{"formula": "tetragonal Ag2 Ge1 Te4 Zn1", "sg": "#82", "xc": "DFT (LDA)", "remark": "without LO-TO splitting", "ω_max(Γ) [1/cm]": 213}
{"formula": "monoclinic ordered ZrS1.5Se0.5", "sg": "#6", "xc": "vdW-DF3-opt1", "remark": "without LO-TO splitting", "ω_max(Γ) [1/cm]": 318}
{"formula": "tetragonal sodium sulfhydrate", "sg": "#87", "xc": "DFT-PBEsol", "remark": "without LO-TO splitting", "ω_max(Γ) [1/cm]": 2301}
{"formula": "tetragonal Ag3 Ru1 Sc4", "sg": "#123", "xc": "DFT-HSE06", "remark": "without LO-TO splitting", "ω_max(Γ) [1/cm]": 309}
{"formula": "In5P3AsSb", "sg": "Cm", "case": "+1.5% biaxial strain in the (001) plane", "xc": "DFT-PBEsol", "remark": "without LO-TO splitting", "ω_max(Γ) [1/cm]": 313}
{"formula": "tetragonal Mo2 Ni1 Pt1 Ti8", "sg": "#139", "case": "-1.5% (100) biaxial strain", "xc": "DFT-PBEsol", "remark": "without LO-TO splitting", "ω_max(Γ) [1/cm]": 302}
{"formula": "HfPt3B", "sg": "Pm-3m", "case": "on the lattice of HfRh3B", "xc": "DFT-HSE06", "remark": "without LO-TO splitting", "ω_max(Γ) [1/cm]": 632}
{"formula": "spinel cadmium indium oxide", "case": "ε_[001] = -0.5%, uniaxial", "xc": "PBE0", "remark": "without LO-TO splitting", "ω_max(Γ) [1/cm]": 613}
{"formula": "trigonal ordered LiNbSe1.5S0.5", "sg": "#156", "case": "uniaxial [11-20] strain of +3%, laterally clamped", "xc": "DFT-r2SCAN", "remark": "without LO-TO splitting", "ω_max(Γ) [1/cm]": 403}
{"formula": "rhombohedral Mo3 N6 Nb1 Ti2", "sg": "#146", "xc": "PET-OMat-S (machine-learned potential)", "remark": "without LO-TO splitting", "ω_max(Γ) [1/cm]": 569}
{"formula": "rhombohedral Ca1 F1 H1 O1", "sg": "#160", "case": "(0001)-plane biaxial strain: +1.6%, cell clamped out of plane", "xc": "SevenNet-l3i5 (machine-learned potential)", "remark": "without LO-TO splitting", "ω_max(Γ) [1/cm]": 3518}
{"formula": "orthorhombic chlorine azide", "sg": "#36", "xc": "rVV10", "remark": "without LO-TO splitting", "ω_max(Γ) [1/cm]": 2069}
{"formula": "monoclinic Cu3 Ir1 Mg6 Rh2", "sg": "#12", "xc": "DFT-r2SCAN", "remark": "without LO-TO splitting", "ω_max(Γ) [1/cm]": 336}
{"formula": "monoclinic Be1 Cd4 Se6 Zn1", "sg": "#8", "case": "lattice fixed to that of BeZnCd4S6", "xc": "DFT-r2SCAN", "remark": "without LO-TO splitting", "ω_max(Γ) [1/cm]": 569}
{"formula": "tetragonal zirconium orthogermanate", "sg": "#141", "case": "+0.5% (001) biaxial strain", "xc": "DFT-r2SCAN", "remark": "without LO-TO splitting", "ω_max(Γ) [1/cm]": 901, "observed": "unstrained ZrGeO4 (I41/a): highest zone-centre phonon 802 cm⁻¹ (powder, Raman spectroscopy)"}
{"formula": "Hf2CSn MAX phase", "sg": "#194", "xc": "SevenNet-0 (machine-learned potential)", "remark": "without LO-TO splitting", "ω_max(Γ) [1/cm]": 445}
{"formula": "CdCo3O4", "sg": "P-4m2", "xc": "DFT-HSE06", "remark": "not the ground state; without LO-TO splitting", "ω_max(Γ) [1/cm]": 542}
{"formula": "rhombohedral C2 Hf1 Nb2", "sg": "#166", "xc": "DFT-PBEsol", "remark": "without LO-TO splitting", "ω_max(Γ) [1/cm]": 640}
{"formula": "monoclinic Br2 Ca1 H4 O2", "sg": "#12", "xc": "DFT-PBEsol", "remark": "without LO-TO splitting", "ω_max(Γ) [1/cm]": 3416}
{"formula": "orthorhombic Ag1 Ba1 La1 S3", "sg": "#63", "case": "ε_[001] = -1.5%, uniaxial", "xc": "DFT-r2SCAN", "remark": "without LO-TO splitting", "ω_max(Γ) [1/cm]": 277}
{"formula": "Ta10MoW", "sg": "C2/m", "case": "-1.5% biaxial strain in the (001) plane", "xc": "PET-MAD-S 1.6 (machine-learned potential)", "remark": "without LO-TO splitting", "ω_max(Γ) [1/cm]": 184}
{"formula": "tetragonal Au1 Cu1 In2 S4", "sg": "#82", "xc": "PET-MAD-S 1.6 (machine-learned potential)", "remark": "without LO-TO splitting", "ω_max(Γ) [1/cm]": 314}
{"formula": "tetragonal Pd2 W1", "sg": "#139", "xc": "PET-OMAD-S (machine-learned potential)", "remark": "without LO-TO splitting", "ω_max(Γ) [1/cm]": 225}
{"formula": "hexagonal Cu3 Ni2 Zn1", "sg": "#191", "xc": "HSE12s", "remark": "without LO-TO splitting", "ω_max(Γ) [1/cm]": 368}
{"formula": "tetragonal Ge6 Pb1 Si1", "sg": "#82", "xc": "DFT (LDA)", "remark": "without LO-TO splitting", "ω_max(Γ) [1/cm]": 368}
{"formula": "rhombohedral vanadium(IV) sulfide", "sg": "#160", "case": "ε_[1-100] = -2.4%, uniaxial", "xc": "r2SCAN+D3(BJ)", "remark": "without LO-TO splitting", "ω_max(Γ) [1/cm]": 449, "observed": "unstrained VS2 (P-3m1): highest zone-centre phonon 390 cm⁻¹ (powder, 5 K, far-infrared absorption in a CsI pellet)"}
{"formula": "LiHf4InC2", "sg": "P-6m2", "xc": "SevenNet-0 (machine-learned potential)", "remark": "without LO-TO splitting", "ω_max(Γ) [1/cm]": 510}
{"formula": "MgHgZnCdTe4", "sg": "Cm", "case": "-1% biaxial strain in the (010) plane", "xc": "DFT-HSE06", "remark": "without LO-TO splitting", "ω_max(Γ) [1/cm]": 257}
{"formula": "tetragonal Cu2 Rh1 Ti1", "sg": "#139", "xc": "DFT-PBEsol", "remark": "without LO-TO splitting", "ω_max(Γ) [1/cm]": 263}
{"formula": "rhombohedral sodium iodate", "sg": "#160", "xc": "DFT-r2SCAN", "remark": "without LO-TO splitting", "ω_max(Γ) [1/cm]": 759}
{"formula": "trigonal Cl6 Cs1 In1 Pb1", "sg": "#149", "case": "ε_[11-20] = -0.8%, uniaxial", "xc": "DFT-r2SCAN", "remark": "without LO-TO splitting", "ω_max(Γ) [1/cm]": 262}
{"formula": "TaNb5Ir2", "sg": "I4/mmm", "xc": "DFT-r2SCAN", "remark": "without LO-TO splitting", "ω_max(Γ) [1/cm]": 235}